DFT results

[DFT-PBEsol] orthorhombic AgCu₃Te₄Ti (space group I222), biaxially strained by -1.6% in the (001) plane: cell volume per atom = 24 Å^3/atom
[DFT (LDA)] CrAl3 (space group I4/mmm), +1% uniaxial strain along [001] (remark: not the ground state): cell volume per atom = 14 Å^3/atom
[DFT-PBEsol] ThCr2Si2-type As₂BaPd₂, pressure: 1.5 GPa: cell volume per atom = 20 Å^3/atom
[rev-vdW-DF2] BF2 (space group Fm-3m): cell volume per atom = 9 Å^3/atom [experiment: BF2 (P21/c): volume 14.07 Å³/atom (diffraction)]
[DFT-PBEsol] Rb2Sc2P2S (space group I4/mmm): cell volume per atom = 27 Å^3/atom
[DFT-PBEsol] Ti3AlN (space group Pm-3m): cell volume per atom = 14 Å^3/atom
[DFT-PBEsol] trirutile Cr₂O₆Te, alternating spin-up and spin-down (100) planes: cell volume per atom = 10 Å^3/atom [experiment: Cr2O6Te (P42/mnm): volume 10.35 Å³/atom (diffraction)]
[DFT (r2SCAN)] CuFeBr2I2 (space group P1): cell volume per atom = 34 Å^3/atom